DFT results

Calculations on Ge2ZrHfO6 (space group P4/mmm, tetragonal) with GW (G0W0 from PBE) yield a calculated band gap of 1.7 eV. With DFT-PBEsol, we obtain for NiO (space group P4_2/mmc, tetragonal) (at the lattice parameters of PdO) a density of states within about 0.2 eV of the Fermi level of 0.716 states/eV per atom, a mean Fermi velocity of 1.848 10⁵ m/s, a spin polarisation near the Fermi level of -13.66 % and a largest spin moment on one atom of 0.243 μB. In experiments on unstrained NiO (Fm-3m), the ordered moment is 1.77 μB (for Ni). With SevenNet-0 (machine-learned potential), we obtain for Au4Pt (space group Im-3m, cubic) an energy of formation of 0.3 eV per atom. Calculations on Zn6Cd2S7Se (space group P3m1, trigonal) with PBEsol+D3 yield a calculated band gap of 1.4 eV. With DFT (r2SCAN), we obtain for Ga7Te10 (space group R32) (at 8 GPa) a lattice constant a of 13.54 Å, a lattice constant c of 17.13 Å, a density of 6.457 g/cm³, a mean distance to the nearest neighbour of 2.534 Å, a shortest distance from Te to its first shell of neighbours of 2.514 Å and a longest distance from Te to its first shell of neighbours of 2.617 Å. In the lab, Ga7Te10 (R32) at ambient pressure shows a = 14.323, c = 17.855 Å (diffraction). With DFT-PBEsol, we obtain for SnGe3Si2N8 (space group Pm, monoclinic) a mean electron mass of 0.31 electron masses. With PET-OMAD-S (machine-learned potential), we obtain for alpha-Ga2O3 (-1% uniaxial strain parallel to [0001]) a volume of 10 Å³ per atom. Experiment gives unstrained Ga2O3 (C2/m) a volume of 10.44 Å³/atom (273 K, diffraction). Calculations on LiNa5Te6 (space group P-62m, hexagonal) with DFT (r2SCAN) yield a calculated band gap of 0.0 eV. With DFT-PBEsol, we obtain for a 2D slab of SnSiSSe3 (at the lattice parameters of SnGeSSe3) (remark: doubtful) an ionization potential of 5.7 eV. With PBE+U, we obtain for Gd2Fe14Zn3C2 (space group C2/m) an energy of formation of 0.0 eV per atom. With DFT-PBE, we obtain for rock-salt YN a bulk modulus of 157 GPa. With PET-OMat-S (machine-learned potential), we obtain for Cu2Pt2Co3 (space group I4/mmm, tetragonal) a volume of 13 Å³ per atom. With DFT-PBE, we obtain for ZnMg5Se6 (space group Cmmm, orthorhombic) a volume of 21 Å³ per atom. Calculations on beta-ZrNI (-1% (0001) biaxial strain) with PBE+D3(BJ) yield a mean electron mass of 0.87 electron masses. Calculations on Cd5S2SeTe2 (space group I-4m2) (+2.4% uniaxial strain along [001]) with DFT-PBE yield a mean transverse strain of -0.933 %. Calculations on Hf2CN (space group R-3m, rhombohedral) with DFT-PBE yield a density of states within about 0.2 eV of the Fermi level of 0.226 states/eV per atom and a mean Fermi velocity of 8.951 10⁵ m/s. With PET-MAD-S 1.6 (machine-learned potential), we obtain for TaTe4 (space group P4/mcc, tetragonal) a lowest optical phonon at the zone centre (negative if imaginary) of 60.00 cm⁻¹. With DFT-PBEsol, we obtain for InGa3Al2N6 (space group P3m1) a mean electron mass of 0.20 electron masses. With PBE+D3(BJ), we obtain for GaAs (-4.5% uniaxial strain parallel to [111]) a calculated band gap of 0.3 eV. As measured, unstrained GaAs (F-43m) has a band gap of 1.42 eV (300 K, bulk). With DFT-PBE, we obtain for GaAlIn4Sb6 (space group P3m1, trigonal) a lattice constant a of 4.604 Å, a lattice constant c of 44.95 Å, a density of 5.177 g/cm³, a mean distance to the nearest neighbour of 2.783 Å, a shortest distance from Ga to its first shell of neighbours of 2.702 Å and a longest distance from Ga to its first shell of neighbours of 2.771 Å. With PBE+D3(BJ), we obtain for PtSeTe (space group P3m1) a volume of 22 Å³ per atom. Calculations on ZnSnO2 (space group P4mm) with PBE+D2 yield a mean electron mass of 0.33 electron masses. With r²SCAN+SOC, we obtain for a 2D slab of HfSe2 (biaxial in-plane strain ε = +0.5%) a calculated band gap of 1.2 eV. With GW (G0W0 from PBE), we obtain for h-ScN (space group P63/mmc) a calculated band gap of 1.6 eV. Experimentally, ScN (Fm-3m) has a band gap of 0.9 eV.